tetragonal barium titanium oxide (P4mm) was studied in r²SCAN, where its mean atomic volume equals 13.0 A^3/atom. In experiments on it, the volume is 12.85 Å³/atom (diffraction).
ordered Hf₀.₂₅Zr₀.₇₅O₂ (P4̄3m) was studied in HSE06, where its calculated bandgap energy equals 5.75 eV.
kesterite CZGeS (I4̄) was studied in r²SCAN, where its magnetic moment equals 0.00 μB per atom.
Bi₄Nb₆NiTe₁₀ (I4̄3m) was studied in r2SCAN+rVV10, where its calculated Eg (direct) equals 0.46 eV.
AsLaO (P2₁/m) was studied in r²SCAN, where its magnetic moment equals 0.00 μB per atom.
Within r2SCAN, with independent particles, Y2Rh3Cu (R-3m) (gap: HSE06) is found to have an absorber thickness for OD = 3 at λ = 193 nm of 53 nm, a refractive index n of the film at 193 nm of 1.16 and a film extinction coefficient at 193 nm of 2.10.
Within derived from first-order quasi-harmonic phonons in HSE06 (with r2SCAN's k-mesh correction), MgO₄SiZn (R3) is found to have a thermoelastic relaxation strength ΔTE (HSE06, T = 300 K) of 0.28 parts per thousand.
Within r2SCAN's bands fitted to HSE06's (with spin-orbit coupling), TiFeCoAl (F-43m) (temperature: 300, bands: hse06, carriers: holes, doping: 19) is found to have an input bandgap (HSE06+SOC) of 1.43 eV.
Li₆NiO₇Sc₂ (P1̄) was studied in evGW0 from r2SCAN, where its minimum vertical QP gap in eigenvalue-only self-consistent GW with fixed W (evGW0) equals 4.21 eV.
AuInTe₄Zn₂ (I4̄) was studied in strained cells' stresses (r2SCAN), where its AMSET input longitudinal modulus equals 76 GPa.
Within r2SCAN with independent particles and HSE06's gap, at 589 nm, HfO₂ (hafnium dioxide) (Pnma) (gap: HSE06, wavelength: 589, thickness: 500) is found to have a n at 589 nm (for ħω < direct Eg) of 1.95 and a birefringence Δn at 589 nm for a photon energy below the direct gap of 0.171.
Al3AsS3 (Cm) was studied in r²SCAN, where its bulk modulus B equals 46 GPa.